| formula | symmetry | functional | volume [Å³/atom] | experimental value |
|---|---|---|---|---|
| KB3O5 | P21/c | BEEF-vdW | 12.6 | - |
| antigorite m = 17 (Mg₄₈Si₃₄O₈₅(OH)₆₂) | - | r²SCAN+rVV10 | 9.9 | - |
| farringtonite (Mg₃(PO₄)₂) | - | RPBE | 13.2 | volume 12.18 Å³/atom (diffraction) |
| cubic CeB₆ | Pm-3m | DFT-HSE06 | 10.0 | volume 10.11 Å³/atom (100 K, diffraction) |